chalcopyrite LiGaTe2
functional: rVV10
a: 6.383 Å
unit-cell parameter c: 12.067 Å
experimental value: a = 6.338, c = 11.701 Å (chalcopyrite, 300 K, powder XRD)